Simulation summary

MACE-MPA-0 (machine-learned potential) run on SrCuBi (P63/mmc), Pd substituting for Cu, 1 in 8 finished: substitution energy E_sub = -0.69 eV
PET-OMat-S (machine-learned potential) run on Co4 Ni1 (Immm), (001) facet, 6.1 Å thick finished: surface energy γ = 2.54 J/m2
HISS run on KCuTe, (11-20) film, about 11 Å thick (on the ordered crystal's own axes), with Cs for the outermost K finished: E_vac − E_CBM = 1.58 eV
GGA-PBEsol run on Ag2 F6 Pt1 (R3̄), zinc incorporated on the silver sublattice, site fraction 1/8 finished: substitution energy E_sub = -1.13 eV
r²SCAN run on Cu1 Sc1 Se1 Sr1 Te2 (Cmcm), (110) facet, 11.9 Å thick finished: computed bandgap energy = 0.96 eV
GGA-PBEsol run on Au4 Cr1 Pd4 (I4/mmm), neutral boron interstitial defect, 27-atom host supercell, chemical potentials taken from the elemental phases (remark: not the ground state; doubtful) finished: defect formation enthalpy ΔHf = -0.29 eV
SevenNet-0 (machine-learned potential) run on B1 Ga1 N2 (P3m1), (112̄0) facet, 4.3 Å thick finished: surface energy γ = 0.80 J/m2
HSE run on P1 Se3 Sr1 (P2₁/c) finished: unit-cell edge length a = 7.078 Å, length of lattice vector b = 7.886 Å, c-axis lattice parameter = 11.97 Å [experiment: a = 6.963 Å (single crystal, single-crystal X-ray diffraction, on the paper's own axes)]
GGA-PBEsol run on Ni1 O4 V1 (C2/c), neutral oxygen monovacancy (3-fold site), 36-atom host supercell, chemical potentials taken from the elemental phases finished: defect formation enthalpy ΔHf = 1.30 eV
optPBE-vdW run on Mg1 Pb2 Sn1 Te4 (P1̄) finished: computed bandgap energy = 0.48 eV
HSE run on N3 Ta1 V2 (R32) finished: N(E) within ~0.4 eV of EF = 0.053 states/eV per atom, arithmetic mean of the Voigt and Reuss shear moduli = 272.1 GPa, Hill-averaged Young's modulus = 655.7 GPa, highest Gamma-point phonon wavenumber of the calculated cell = 698.9 cm⁻¹, energy of mixing ΔE_mix (reference states: TaN and VN, both in space group P6̄m2) = 23.74 meV atom⁻¹, Poisson's ratio (Voigt–Reuss–Hill average) = 0.205
Hartree-Fock run on ordered Rb₂AgP₀.₅As₀.₅ (Amm2) finished: computed bandgap energy = 6.78 eV